NbMo8 (space group I4/mmm), +1% biaxial strain in the (001) plane / r2SCAN+SOC / D(E) averaged from about 0.2 eV below to about 0.2 eV above E_F: 0.531 states/eV per atom
RuRhAl (space group Cmcm, #63) / r2SCAN+rVV10 / D(E) averaged from about 0.2 eV below to about 0.2 eV above E_F: 0.946 states/eV per atom
ordered Hf₀.₇₅Zr₀.₂₅Cu (space group P4/mmm, #123) / HLE17 / D(E) averaged from about 0.2 eV below to about 0.2 eV above E_F: 0.868 states/eV per atom / spin polarization near the Fermi level: -15.27 %
IrRu₇ (space group Fm3̄m, #225), [110]–[001] shear strain: +0.75% / r²SCAN / D(E) averaged from about 0.2 eV below to about 0.2 eV above E_F: 0.964 states/eV per atom / strain energy per atom: 0.656 meV/atom / shear component of the stress tensor: 2.023 GPa
WAsBi (space group I4/mmm, #139) / r²SCAN / D(E) averaged from about 0.2 eV below to about 0.2 eV above E_F: 0.670 states/eV per atom
LaCoPb2 (space group Cmcm) / MS2 / D(E) averaged from about 0.2 eV below to about 0.2 eV above E_F: 0.607 states/eV per atom
MnFeNi₄Ga₂ (space group P4/mmm, #123) / PBEsol / D(E) averaged from about 0.2 eV below to about 0.2 eV above E_F: 0.761 states/eV per atom / spin polarization near the Fermi level: -50.51 % / maximum local spin moment: 3.180 μ_B / magnetocrystalline anisotropy per atom (positive favours an easy axis over an easy plane): -0.062 meV/atom / K_u: -0.874 MJ/m³ / orbital contribution to the magnetic moment of the most magnetic element: 0.022 μ_B
CaAuGa₆ (space group P4/mmm, #123), +3% (001) biaxial strain, out-of-plane dimension fixed / PBEsol (remark: doubtful: the k-mesh, or the interpolation on it, may be too coarse) / D(E) averaged from about 0.2 eV below to about 0.2 eV above E_F: 0.308 states/eV per atom
BaYPt₄ (space group F4̄3m, #216) / MS2 / D(E) averaged from about 0.2 eV below to about 0.2 eV above E_F: 0.712 states/eV per atom
V₅RuGe₂ (space group P4̄m2, #115), -0.8% uniaxial deformation along [100] / v2-sregTM / D(E) averaged from about 0.2 eV below to about 0.2 eV above E_F: 0.543 states/eV per atom
rocksalt yttrium monoselenide (space group Fm3̄m, #225), -1.6% uniaxial deformation along [001] / LDA / D(E) averaged from about 0.2 eV below to about 0.2 eV above E_F: 0.466 states/eV per atom / mean magnitude of the group velocity on the Fermi surface: 8.788 10⁵ m/s / strain energy per atom: 4.134 meV/atom / applied uniaxial stress (σ > 0 for tension): -3.911 GPa
ordered Hf₀.₅Ti₂.₅C₂ (space group P3m1, #156), external pressure of 4 GPa / r2SCAN+SOC / D(E) averaged from about 0.2 eV below to about 0.2 eV above E_F: 0.294 states/eV per atom
PSb₂Te₄ (space group R3̄m, #166) / HSE06 / D(E) averaged from about 0.2 eV below to about 0.2 eV above E_F: 0.477 states/eV per atom
Y₂Pt₆Al (space group C2/m, #12) / LDA / D(E) averaged from about 0.2 eV below to about 0.2 eV above E_F: 0.439 states/eV per atom
MoTiSe₄ (space group C2/m, #12) / rev-vdW-DF2 / D(E) averaged from about 0.2 eV below to about 0.2 eV above E_F: 0.628 states/eV per atom
VPt₇ (space group Fm3̄m, #225), external pressure of 2 GPa / optPBE-vdW / D(E) averaged from about 0.2 eV below to about 0.2 eV above E_F: 1.502 states/eV per atom / spin polarization near the Fermi level: 28.19 % / maximum local spin moment: 1.525 μ_B
CuMo₈ (space group I4/mmm, #139), uniaxial [110] strain of +1.5%, laterally clamped / PBEsol / D(E) averaged from about 0.2 eV below to about 0.2 eV above E_F: 0.791 states/eV per atom / strain energy per atom: 3.712 meV/atom / applied uniaxial stress (σ > 0 for tension): 5.224 GPa
PbSi8C (space group R3m) / PBEsol (remark: doubtful) / D(E) averaged from about 0.2 eV below to about 0.2 eV above E_F: 0.230 states/eV per atom
LaMnGe (space group P4/nmm, #129), +1% uniaxial deformation along [001] / r²SCAN (remark: doubtful: it relaxed to a cell whose proportions differ from the given one's by over 8%) / D(E) averaged from about 0.2 eV below to about 0.2 eV above E_F: 0.485 states/eV per atom / spin polarization near the Fermi level: -58.72 % / maximum local spin moment: 4.060 μ_B / orbital contribution to the magnetic moment of the most magnetic element: 0.006 μ_B / strain energy per atom: 0.385 meV/atom / applied uniaxial stress (σ > 0 for tension): 0.468 GPa [experiment: unstrained LaMnGe (P4/nmm): ordered moment = 2.41 μB (for Mn, 280 K, neutron powder diffraction)]
Ag₈Cu (space group P3̄m1, #164) / SG4 / D(E) averaged from about 0.2 eV below to about 0.2 eV above E_F: 0.267 states/eV per atom
CePt₂Zn₃ (space group P6/mmm, #191), (0001)-plane biaxial strain: -2% / TASK / D(E) averaged from about 0.2 eV below to about 0.2 eV above E_F: 1.024 states/eV per atom / spin polarization near the Fermi level: 58.24 % / maximum local spin moment: 0.645 μ_B
LaPtPb₂Si (space group I4mm, #107), +1.2% uniaxial deformation along [110] / OFR2 / D(E) averaged from about 0.2 eV below to about 0.2 eV above E_F: 0.302 states/eV per atom
polonium (space group R3̄m, #166) / HSE03 / D(E) averaged from about 0.2 eV below to about 0.2 eV above E_F: 0.540 states/eV per atom / mean magnitude of the group velocity on the Fermi surface: 17.33 10⁵ m/s
SRO (space group P6₃mc, #186) / r²SCAN / D(E) averaged from about 0.2 eV below to about 0.2 eV above E_F: 0.653 states/eV per atom